First-principles data

(010) monoclinic GeSiO$_{4}$ surface (P2$_{1}$/c, no. 14), 8.7 Å film
functional: r2SCAN
ionisation energy: 8.86 eV

3R-molybdenum disulfide, freestanding sheet, 1 layer
functional: HSE06@PBE
ionisation energy: 6.03 eV
lab value: MoS2 (2H monolayer, P63/mmc): ionisation energy 6.02 eV (monolayer, UPS)

(110) zinc blende gallium nitride surface, 4.8 Å film
functional: r2SCAN
ionisation energy: 5.77 eV
lab value: GaN (P63mc): ionisation energy 7.5 eV (p-type; sum of electron affinity and band gap)

(11$\bar{2}$0) rhombohedral PbSnSeTe surface (R3m, no. 160), 6.6 Å film
functional: PBEsol
ionisation energy: 4.43 eV

(100) orthorhombic SiGe surface (Iba2, no. 45), 6.8 Å film, hydrogen-capped
functional: r2SCAN
ionisation energy: 4.38 eV

AlBN2 (P3m1), (11-20) surface, 12.8 Å film
functional: PBEsol
ionisation energy: 4.52 eV

(010) orthorhombic GaAl$_{2}$P$_{3}$ surface (Imm2, no. 44), 5.8 Å film
functional: HSE06@PBE
ionisation energy: 5.98 eV

α-cristobalite SiO2 (P41212), (001) surface, 5.3 Å film
functional: HSE06@PBE
ionisation energy: 9.15 eV
lab value: SiO2 (amorphous): ionisation energy 9.4 eV